Computed values

At the r2SCAN meta-GGA level, NbTa2Si6 [C222] (+1.5% isotropic strain within the (001) plane) shows an a-axis lattice constant of 4.857 angstrom, a b lattice parameter of 8.414 angstrom, a c-axis length of 6.531 angstrom, a ρ of 7.755 g/cc, a mean nearest-neighbor separation of 2.569 angstrom and a minimum distance from Ta to its nearest neighbors of 2.608 angstrom.
According to DFT (PBE), Fe2CaPAs [P3m1] (P = 4 GPa) has an a-axis lattice constant of 3.811 angstrom, a c-axis length of 6.658 angstrom, a ρ of 5.110 g/cc, a mean nearest-neighbor separation of 2.357 angstrom and a mean first-shell distance ⟨R⟩ for the Fe site of 2.408 angstrom.
According to PBE+D3(BJ), Pt3TiS6Se2 [P3m1] (+1.2% isotropic strain within the (0001) plane) has an a-axis lattice constant of 3.623 angstrom, a c-axis length of 19.67 angstrom, a ρ of 7.303 g/cc, a mean nearest-neighbor separation of 2.437 angstrom, a minimum distance from Se to its nearest neighbors of 2.479 angstrom and a d_max from Se to its first coordination shell of 2.485 angstrom.
At the DFT (PBE) level, Co12Ho2P7 [P-6] shows an a-axis lattice constant of 8.994 angstrom and a c-axis length of 3.576 angstrom.
At the DFT (PBEsol) level, Al2ScYN4 [C2/m] shows an a-axis lattice constant of 10.15 angstrom, a b lattice parameter of 3.099 angstrom, a c-axis length of 5.450 angstrom, a ρ of 4.792 g/cc, a mean nearest-neighbor separation of 2.109 angstrom and a conventional unit cell angle β of 99.69 deg.
According to DFT (PBEsol), ordered Cd0.5Zn0.5S [P3m1] (-1% isotropic strain within the (0001) plane) has an a-axis lattice constant of 3.898 angstrom, a c-axis length of 6.580 angstrom, a ρ of 4.639 g/cc, a mean nearest-neighbor separation of 2.366 angstrom, a minimum distance from Zn to its nearest neighbors of 2.310 angstrom and a d_max from Zn to its first coordination shell of 2.364 angstrom.
At the DFT (PBEsol) level, Pt3ZrSi4 [Pm] (+3% isotropic strain within the (001) plane) shows an a-axis lattice constant of 5.858 angstrom, a b lattice parameter of 3.733 angstrom, a c-axis length of 5.930 angstrom, a ρ of 10.10 g/cc, a mean nearest-neighbor separation of 2.467 angstrom and a minimum distance from Pt to its nearest neighbors of 2.399 angstrom.
According to DFT (PBEsol), zinc-blende SiGe [F-43m] has an a-axis lattice constant of 5.538 angstrom, a ρ of 3.939 g/cc, a mean nearest-neighbor separation of 2.398 angstrom, a minimum distance from Ge to its nearest neighbors of 2.398 angstrom and a d_max from Ge to its first coordination shell of 2.398 angstrom.
At the r2SCAN meta-GGA level, RuTiSr2O6 [P4/mmm] (P = 3 GPa) shows an a-axis lattice constant of 3.902 angstrom, a c-axis length of 7.826 angstrom, a ρ of 5.854 g/cc, a mean nearest-neighbor separation of 2.104 angstrom, a minimum distance from O to its nearest neighbors of 1.930 angstrom and a d_max from O to its first coordination shell of 1.983 angstrom.
According to r2SCAN meta-GGA, WZrN2 [P-6] (-3% isotropic strain within the (0001) plane) has an a-axis lattice constant of 5.115 angstrom, a c-axis length of 5.967 angstrom, a ρ of 11.17 g/cc, a mean nearest-neighbor separation of 2.072 angstrom, a minimum distance from Zr to its nearest neighbors of 2.091 angstrom and a d_max from Zr to its first coordination shell of 2.220 angstrom.
According to DFT (PBE), cubic perovskite RbGeI3 (P = 0.5 GPa) has an a-axis lattice constant of 5.933 angstrom, a ρ of 4.285 g/cc, a mean nearest-neighbor separation of 3.212 angstrom, a minimum distance from Ge to its nearest neighbors of 2.966 angstrom, a d_max from Ge to its first coordination shell of 2.966 angstrom and a volume change of -2.549 %. As measured, RbGeI3 (Pm-3m) at ambient pressure has a = 5.994 Å (diffraction).
According to DFT (PBEsol), In3Al3P4As2 [Cm] (-0.8% biaxial strain in the (010) plane) has an a-axis lattice constant of 14.91 angstrom, a b lattice parameter of 4.080 angstrom, a c-axis length of 9.583 angstrom, a ρ of 4.139 g/cc, a mean nearest-neighbor separation of 2.416 angstrom and a minimum distance from P to its nearest neighbors of 2.349 angstrom.